r2SCAN+D3(BJ)-ATM predicts that Zn6TiO8 [Fm-3m, no. 225] (uniaxial [111] strain of -1.5%) has a relative permittivity ε_r (electronic contribution, averaged over directions) of 4.699, a directionally averaged long-wavelength refractive index of 2.168 and an optical anisotropy Δn (n_e − n_o) of -0.016.
DFT (r2SCAN) predicts that CaZnGa2Al [I-4m2, no. 119] has an average volume per atom of 19.1 A^3/atom.
DFT (PBEsol) gives BeCN2 [I-4m2, no. 119] (remark: doubtful) a harmonic mean of the directional hole effective masses of 0.748 m0.
HSE06+D3(BJ) gives ZrTiTe4 [C2/m] (at 2 GPa) an average volume per atom of 25.1 A^3/atom.
MS-PBEl predicts that Y2Ir2In [Immm, no. 71] ((100) biaxial strain, ε = +3%) has an average volume per atom of 22.1 A^3/atom.
DFT (PBEsol) predicts that Cs2RbBi3Te2SSe3 [P1, no. 1] (remark: doubtful) has a relative permittivity ε_r (electronic contribution, averaged over directions) of 9.879 and a directionally averaged long-wavelength refractive index of 3.143.
GW (G0W0@HSE06) gives B20 RuGe [P213] (-1% uniaxial strain along [111]) (remark: doubtful) a calculated E_g^dir of 0.622 eV. When unstrained RuGe (B20 cubic, P213) is measured, the band gap is 0.15 eV (ceramic, electrical resistivity).
hybrid DFT (HSE06) gives YInW2O8 [P-3m1, no. 164] a theoretical density of 4.832 g/cc, an average nearest-neighbour interatomic distance of 1.909 angstrom, a length of lattice vector a of 6.010 angstrom, a c-axis length of 7.683 angstrom and an average distance from the Y site to its 6 nearest neighbors of 2.244 angstrom.